DFT results

## rutile-type ruthenium dioxide, +1.5% (001) biaxial strain
DFT (PBEsol) results
density of states within about 0.2 eV of the Fermi energy: 0.622 states/eV per atom
intraband plasma frequency ωp (isotropic average): 3.618 eV
ħω_p,ab: 3.625 eV
ħω_p,c: 3.605 eV
directionally averaged resistivity–mean free path product: 11.55 10⁻¹⁶ Ω m²
basal-plane resistivity scaling figure of merit (ρ0λ): 11.72 10⁻¹⁶ Ω m²
measured: unstrained RuO2 (P42/mnm): plasma energy 5.22 eV (Drude term of Drude-Lorentz fit, bulk), plasma energy 3.16 eV (in the basal plane, reflectivity)

## CdAu (space group P63/mmc), lattice parameters set to AuSn values
DFT (PBE) results
density of states within about 0.2 eV of the Fermi energy: 0.267 states/eV per atom
⟨vF⟩: 11.16 10⁵ m/s

## InLaGe (space group P63/mmc)
DFT (PBEsol) results
V/N: 25.3 Å³ per atom

## MoSi2-type Pd2Hf
DFT (PBEsol) results
volumetric mass density: 13.20 g/cc
mean nearest-neighbour (NN) spacing: 2.767 angstrom
length of lattice vector a: 3.381 angstrom
c: 8.616 angstrom
mean Hf-site bond distance (CN = 10): 2.796 angstrom
measured: a = 3.4 Å (MoSi2 type)

## WTiGe (space group R3m)
r²SCAN+rVV10 results
V/N: 15.8 Å³ per atom

## face-centered cubic gold, pressure: 6 GPa
DFT (PBEsol) results
V/N: 16.5 Å³ per atom
measured: Au (Fm-3m) at ambient pressure: volume 16.96 Å³/atom (diffraction)

## zinc-blende AlP (space group F-43m), +3% biaxial strain in the (001) plane, other dimensions held
LDA (VWN) results
computed lowest direct band-gap energy E_dir: 2.473 eV
measured: unstrained AlP (zincblende, F-43m): smallest direct gap 3.63 eV (4 K, optical)

## magnesium germanium nitride (space group P3m1)
PET-MAD-S 1.6 (machine-learned potential) results
compression modulus: 137 GPa

## TaTiC2 (space group P4/mmm)
DFT (PBEsol) results
length of lattice vector a: 3.099 angstrom
c: 4.357 angstrom
volumetric mass density: 10.03 g/cc
mean nearest-neighbour (NN) spacing: 2.179 angstrom

## 3R-calcium disilicide
PET-MAD-S 1.6 (machine-learned potential) results
V/N: 22.4 Å³ per atom
measured: CaSi2 (P-3m1): volume 22.25 Å³/atom (diffraction)

## AlGaO3 (space group R3m), +1% (0001) biaxial strain
DFT-LDA results
remark: doubtful: it relaxed to a cell whose proportions differ from the given one's by over 8%
hole eff. mass (directional harmonic avg.): 0.739 m_0
E_strain: 2.655 meV/atom
direction-averaged in-plane stress σip (positive for tension): 4.865 GPa

## nickel monoboride (space group Cmcm)
DFT (PBE) results
V/N: 8.1 Å³ per atom
measured: volume 8.02 Å³/atom (diffraction)

## rock-salt barium telluride (space group Fm-3m), uniaxial strain ∥ [110]: -0.75%
DFT (PBEsol) results
hole eff. mass (directional harmonic avg.): 0.363 m_0
G_Hill: 17.94 GPa
E_Hill: 45.48 GPa
E_strain: 0.290 meV/atom
tension-positive uniaxial stress: -0.264 GPa

## AlPbGeH (space group P3m1)
DFT (PBEsol) results
density of states within about 0.2 eV of the Fermi energy: 0.118 states/eV per atom

## CsCl-type RhMg
r2SCAN meta-GGA results
V/N: 14.7 Å³ per atom
measured: volume 14.88 Å³/atom (diffraction)

## zinc-blende gallium antimonide, uniaxial strain ∥ [001]: -3%
DFT (PBEsol) results
G_Hill: 30.85 GPa
E_Hill: 77.70 GPa
E_strain: 4.545 meV/atom
Poisson's ratio (Hill): 0.259
longitudinal sound velocity vl (polycrystalline): 4.105 km s⁻¹
transverse sound velocity vt of the polycrystalline aggregate: 2.340 km s⁻¹
measured: unstrained GaSb (F-43m): shear modulus 34.2 GPa (isotropic average of measured elastic constants), Poisson's ratio 0.248 (isotropic average of measured elastic constants), longitudinal speed of sound 4.3 km/s, transverse speed of sound 2.52 km/s; unstrained GaSb (cubic, F-43m): Young's modulus 76 GPa (298 K)

## α-lithium oxide, applied [001]–[110] shear of +2.25%
PET-OMat-S (machine-learned potential) results
lowest q = 0 optical phonon frequency ν_opt (minus sign if imaginary): 418.6 cm-1
average κL at room temperature: 19.59 W/mK
mean κ_lat of the monoisotopic crystal at room temperature: 20.22 W/mK

## AlB2-type titanium diboride (space group P6/mmm), uniaxial strain ∥ [1-100]: +2.4%
r2SCAN meta-GGA results
V/N: 8.7 Å³ per atom
measured: unstrained TiB2 (P6/mmm): volume 8.59 Å³/atom (diffraction)

## rock-salt scandium nitride
DFT-LDA results
density of states within about 0.2 eV of the Fermi energy: 0.035 states/eV per atom

## HgMgS2 (space group P-4m2)
PET-OMat-S (machine-learned potential) results
compression modulus: 52 GPa

## lithium calcium germanate (space group I-42m)
DFT (PBEsol) results
lowest q = 0 optical phonon frequency ν_opt (minus sign if imaginary): 182.7 cm-1
average κL at room temperature: 6.994 W/mK
κL (⊥ c, 300 K): 8.008 W/mK
κph ∥ c at room temperature: 4.965 W/mK
mean κ_lat of the monoisotopic crystal at room temperature: 7.122 W/mK

## WHfC (space group P3m1)
DFT-LDA results
computed energy band gap: 0.00 eV

## vacancy-ordered double perovskite WRb2Cl6
DFT-LDA results
density of states within about 0.2 eV of the Fermi energy: 0.946 states/eV per atom

## zinc-blende ZnO
DFT (PBE) results
V/N: 12.3 Å³ per atom
measured: ZnO (P63mc): volume 11.80 Å³/atom (diffraction)